1. HfTiN(021) in Pmn21: r²SCAN surface energy per unit area 2.11 J/m²
2. Ag2MgSnSe4 in P-42m: r²SCAN total magnetic moment per atom 0.00 Bohr magnetons per atom
3. CuTiPS5(010) in P-1: r²SCAN surface energy per unit area 0.03 J/m²
4. zinc-blende ZnS in F-43m: r²SCAN+rVV10 volume per atom 19.3 Å3/atom [experiment: volume 19.78 Å³/atom (diffraction)]